DFT results

Crystal  Space group  System  Functional  Remark  Theoretical min. direct gap [eV]  measured
CsCl-type CsF  -  -  HSE06@PBE  -  8.228  -
rhombohedral Sb2SeTe2  R3m, #160  +0.5% uniaxial strain along [1-100]  DFT (LDA)  -  0.198  unstrained Sb2SeTe2 (alloy, R-3m): band gap = 0.24 eV (300 K, infrared transmission)
WTe2  -  two-dimensional (2D) nanosheet  PBE0@PBE  -  2.300  -
monoclinic ordered WS0.75SeTe0.25  Cm, #8  -  r²SCAN+rVV10  -  1.298  -
rhombohedral ordered Mg0.5Zn0.5Se  R3m, #160  +1.5% biaxial strain in the (0001) plane, other dimensions held  HSE06@PBE  -  2.617  -
HfSnO4  R-3m  -  PBE0@PBE  -  4.985  -
zinc blende AgBr  -  -  HSE06@PBE  -  2.407  AgBr (phase not stated): smallest direct gap = 4.44 eV (4.2 K, exciton peak plus binding energy, optical absorption)
trigonal ordered Cd0.5Zn0.5O  P3m1, #156  -  DFT (r2SCAN)  -  0.160  -
Hf2ZrSiO8  Amm2  -  r²SCANh  -  5.040  -
monoclinic Sb2O5  P21/c, #14  -  HSE06@PBE  -  1.853  -
alpha-MgCl2  R-3m, #166  +3% biaxial strain in the (0001) plane, other dimensions held  GW (G0W0@PBE)  -  7.789  unstrained MgCl2 (R-3m): band gap = 9.2 eV
In6Se5S  -  two-dimensional (2D) nanosheet, -1% biaxial strain in its plane  DFT (PBE)  -  1.678  -
CuZn2InSe4  I-42m  at 1.5 GPa  DFT (PBE)  -  0.259  -
Ca2TiSnO6  P4/mmm  on the lattice of Sr2TiSnO6  PBE0  -  4.638  -
trigonal Ge2Sc2Te5  P-3m1, #164  -1.2% biaxial strain in the (0001) plane  HSEsol  -  1.170  -
ZrTi3O8  C222  -  hybrid DFT (HSE06)  -  3.794  -
trigonal InGa2N3  P3m1, #156  -1.2% uniaxial strain along [1-100]  HSE06@PBE  -  1.502  -
t-HfO2  -  -1% biaxial strain in the (110) plane  GW (G0W0@PBE)  -  6.386  unstrained HfO2 (phase not stated): smallest direct gap = 5.9 eV
rhombohedral ScGaO3  R3c, #161  on the lattice of InGaO3  DFT (PBE)  -  3.201  -
hexagonal InB5P6  P-62m, #189  at 2 GPa  GFN1-xTB (tight binding)  -  0.341  -
Mg3Sb2  P-3m1  -  DFT (PBE)  doubtful: the gap is so narrow that the bands may be crossed or inverted  0.997  -
orthorhombic ordered PbS0.25Se0.25Te0.5  Pmm2, #25  -1.6% biaxial strain in the (010) plane  mBJ+SOC  -  0.265  -
NaBiS2  R-3m  -1% biaxial strain in the (0001) plane  PBE+D3(BJ)  -  1.615  NaBiS2 (alloy, Fm-3m): band gap = 1.4 eV (nanostructure, optical absorption)
orthorhombic MgSnO3  Pnma, #62  -  HSE06@PBE  -  3.867  -